tetragonal GeMoO5 [P4/n] | HSE06 hybrid DFT | calculated least direct gap: 4.22 eV | calculated band gap with spin-orbit coupling: 3.92 eV
orthorhombic Y2TiO5 [Pnma], (210) surface | r2SCAN meta-GGA | ionization energy: 6.58 eV
rhombohedral B8Cr3NiO24Ru4 [R-3], species: H2 | r2SCAN meta-GGA | energy given off on taking up H2: 1.84 eV per molecule | mass that the first step takes up as H2: 0.19 %
orthorhombic MgNiO12Ta4 [Cmmm] | PBE0 | formation energy: -2.83 eV/atom
monoclinic N5PSnZn3 [P21] | HSE06 hybrid DFT | calculated band gap: 2.82 eV
AlO(OH) [C2/m] | r2SCAN meta-GGA | volume: 7.6 Å³/atom; vs measured: AlO(OH) (Pnma): volume = 7.38 Å³/atom (diffraction)
Sr2CaF6 [P-3m1] | r2SCAN+rVV10 | formation energy: -4.27 eV/atom
RbAlTi3O8 [Cm] | r2SCAN meta-GGA | net magnetic moment: 0.00 μB/atom
triclinic Ag6F32GdNaO8V8 [P1] | r2SCAN meta-GGA (remark: the magnetic order is undecided) | largest atomic moment: 6.85 μB | magnetisation: 0.14 T | lead of parallel spins over the best other order: 0.0 meV per magnetic atom
orthorhombic Cd31NbSe8Te24 [Cmm2] | r2SCAN+rVV10 | formation energy: -0.53 eV/atom
Dy9Y6H4O15F11 [Cm] | r2SCAN meta-GGA (remark: 4f moments left out) | net magnetic moment: 0.00 μB/atom
tetragonal GdN4NaSi2 [I-4] | r2SCAN meta-GGA (remark: the magnetic order is undecided) | net magnetic moment: 0.88 μB/atom
monoclinic O6RuSr2Ta [P21/c] | r2SCAN meta-GGA | calculated band gap: 0.17 eV
tetragonal AuFe2 [I4/mmm] | r2SCAN meta-GGA | density: 12.38 g/cm³ | energy above competing phases: 14 meV/atom | cohesive energy: 4.24 eV/atom | states at Fermi level: 0.42 per eV per atom
triclinic Cu16Gd7MgO32 [P1] | r2SCAN+U | volume: 11.0 Å³/atom
Th2FeIr5B2 [P4/mbm] | r2SCAN meta-GGA | bulk modulus: 212 GPa